1. K<sub>2</sub>PtF<sub>6</sub> (space group Pnma): r²SCAN+rVV10 volume 15.9 Å³/atom; vs expt.: K2PtF6 (P-3m1): volume 14.81 Å³/atom (diffraction)
2. Ba(BrO<sub>3</sub>)<sub>2</sub>·H<sub>2</sub>O (space group C2/c): r2SCAN meta-GGA volume 14.4 Å³/atom
3. Ba<sub>2</sub>Si (space group Cmcm): DFT (PBE) volume 41.5 Å³/atom
4. LiGeBO<sub>4</sub> (space group I-4): r²SCAN+rVV10 volume 9.9 Å³/atom; vs expt.: volume 9.99 Å³/atom (diffraction)